First-principles data

Q: What does r2SCAN+U+rVV10 give for Tl2CoCl4 in P21/m?
A: The electrons per atom (filled shells, Tl 6s) is 1.9, the band centre from the valence band top (filled shells, Tl 6s) is -3.14 eV, the electrons per atom (filled shells, Tl 6p) is 0.7, the electrons per atom (filled shells, Co 3d) is 7.2, the band centre from the valence band top (filled shells, Co 3d) is -3.04 eV and the electrons per atom (filled shells, Cl 3p) is 5.5.

Task: estimate the r2SCAN+rVV10 result for CdTe in P63/m.
Answer: volume 42.4 Å³/atom
As measured, CdTe (F-43m) has a volume of 34.01 Å³/atom (diffraction).

Q: What does r²SCAN give for Y4SrS6 in Cmcm, No. 63?
A: The mean Bader basin volume (Sr) is 18.7 Å³, the mean Bader basin volume (Y) is 15.0 Å³ and the mean Bader basin volume (S) is 29.8 Å³.

Task: estimate the r²SCAN result for Sn2Ga2In in I4/mmm, No. 139.
Answer: mean Bader charge (In) 0.36 e, mean Bader charge (Ga) -0.14 e and mean Bader charge (Sn) -0.04 e

Task: estimate the r²SCAN result for La3CS2 in Fddd, No. 70.
Answer: electrons per atom (filled shells, La 5d) 1.9, electrons per atom (filled shells, La 4f) 0.2, band centre from the Fermi level (filled shells, La 4f) -2.39 eV, electrons per atom (filled shells, C 2p) 3.2, band centre from the Fermi level (filled shells, C 2p) -1.46 eV and electrons per atom (filled shells, S 3p) 4.6

Q: What does r²SCAN give for SrTe2O5 in P21/c, No. 14?
A: The mean Bader basin volume (Sr) is 17.3 Å³, the mean Bader basin volume (Te) is 22.1 Å³ and the mean Bader basin volume (O) is 17.4 Å³.

Q: What does r²SCAN give for AlIn2Ca4 in R-3m, No. 166?
A: The states at the Fermi level per eV per atom of its element (Ca 3d) is 0.19, the states at the Fermi level per eV per atom of its element (In 5s) is 0.007, the states at the Fermi level per eV per atom of its element (In 5p) is 0.59 and the states at the Fermi level per eV per atom of its element (Al 3p) is 0.13.

Task: estimate the r²SCAN result for UScMg2N4 in P2/m, No. 10.
Answer: sizes of spin moments (with spin-orbit coupling, U) 0.79 μB

Q: What does r2SCAN+U give for PtMnNi2O8 in P2/m, No. 10?
A: The electrons per atom (filled shells, Ni 3d) is 8.0, the band centre from the Fermi level (filled shells, Ni 3d) is -3.84 eV, the electrons per atom (filled shells, Mn 3d) is 4.8, the band centre from the Fermi level (filled shells, Mn 3d) is -4.46 eV, the electrons per atom (filled shells, Pt 5d) is 7.2 and the band centre from the Fermi level (filled shells, Pt 5d) is -5.02 eV.

Task: estimate the r²SCAN result for AgScY4 in P4/mmm, No. 123.
Answer: resistivity times mean free path along worst axis 71.3 ×10⁻¹⁶ Ω m² and spin polarisation of current -19 %

Task: estimate the r²SCAN result for Sr2AgAu4Al3 in P-4m2.
Answer: mean Bader charge (Sr) 1.44 e, mean Bader charge (Ag) -0.18 e, mean Bader charge (Au) -1.78 e and mean Bader charge (Al) 1.48 e

Q: What does r2SCAN+U give for NpPb2TlCl8 in P2/m, No. 10?
A: The mean Bader charge (Tl) is 0.77 e, the mean Bader charge (Pb) is 1.37 e, the mean Bader charge (Np) is 2.13 e and the mean Bader charge (Cl) is -0.70 e.

Task: estimate the r2SCAN+rVV10 shifted to the HSE06 gap result for TaRb2Br4F2 in C2/m, No. 12.
Answer: refractive index at 589 nm (at 8° from a) 1.69, refractive index at 589 nm (along b) 1.86 and refractive index at 589 nm (nearly perpendicular to the ab plane) 1.87

Task: estimate the r²SCAN result for Zn6NbMg in P4/mmm, No. 123.
Answer: plasma frequency 4.18 eV, rms Fermi velocity 4.67 ×10⁵ m/s, resistivity times mean free path 15.4 ×10⁻¹⁶ Ω m², lowest plasma frequency 3.81 eV, highest plasma frequency 4.35 eV and resistivity times mean free path along best axis 14.6 ×10⁻¹⁶ Ω m²

Q: What does r²SCAN give for Ti2Sr2As2OF2 in I4/mmm, No. 139?
A: The field gradient Vzz (O) is -0.83 ×10²¹ V/m², the field gradient's asymmetry (O) is 0.10, the quadrupole coupling size (O) is 0.514 MHz, the highest NQR line (O) is 0.154 MHz, the field gradient Vzz (F) is 0.99 ×10²¹ V/m² and the field gradient's asymmetry (F) is 0.00.

Q: What does r²SCAN give for Sr3Ga3NbSi2O14 in P321?
A: The shear modulus is 50.0 GPa, the Young's modulus is 129 GPa, the Poisson ratio is 0.29, the density is 4.63 g/cm³, the hydrostatic bulk modulus is 103 GPa and the universal anisotropy index is 0.10.
In the lab, it shows a density of 4.65 g/cm³ (langasite type, single crystal, 298 K).

Q: What does GW (G₀W₀@r2SCAN) give for MoO3 in Cmcm?
A: The computed band gap is 3.05 eV.
Measurements on MoO3 (Pnma) find an optical gap of 3.05 eV.

Task: estimate the HSE result for Na2TiCl4 in Pbam.
Answer: computed least direct gap 2.97 eV

Task: estimate the r²SCAN result for Zr2SiP3 in P-4m2, No. 115.
Answer: mean interband ε2 from 800 to 2500 nm 19

Q: What does r2SCAN+U give for MoSrO3 in C2/m, No. 12?
A: The largest spin moment within a sphere is 1.03 μB and the best other order less best altermagnet is -272 meV per magnetic atom.

Task: estimate the r2SCAN+rVV10 result for NbSe2S in P21/m, No. 11.
Answer: field gradient Vzz (Nb) 8.05 ×10²¹ V/m², field gradient's asymmetry (Nb) 0.01, quadrupole coupling size (Nb) 62.3 MHz, highest NQR line (Nb) 10.4 MHz, field gradient Vzz (S) 2.51 ×10²¹ V/m² and field gradient's asymmetry (S) 0.52

Q: What does r²SCAN give for AlPtNi4 in C2/m, No. 12?
A: The energy of formation is -0.33 eV/atom.

Task: estimate the r2SCAN shifted to the HSE06 gap result for AgNaSiF6 in P312, No. 149.
Answer: onset of direct absorption at 1 per μm 6.35 eV, computed onset above band gap 1.24 eV, onset of direct absorption at 10 per μm 8.73 eV, direct absorption at 589 nm 0.00 per μm and efficiency of an ideal solar cell 0.5 μm thick by direct absorption 0.0 %

Task: estimate the r²SCAN result for PdAu3In2 in C2/m.
Answer: permittivity at 633 nm (ε1) -16 and permittivity at 633 nm (ε2) 14